Simulation summary

When undoped NaO5PTe (P-1) is measured, the band gap is 3.83 eV (powder, 298 K, UV-vis-NIR diffuse reflectance). PBEsol gives a substitutional sulfur impurity at the oxygen site (SO) (site 5 of 5) in NaO5PTe (space group P-1) (1/20 substitution) a theoretical width of the largest electronic gap close to EF of 3.015 eV and a theoretical E_LUMO − E_HOMO of 3.015 eV. HISS predicts that hexagonal H3LaO3 (space group P63/m) has a theoretical Eg^dir of 6.267 eV.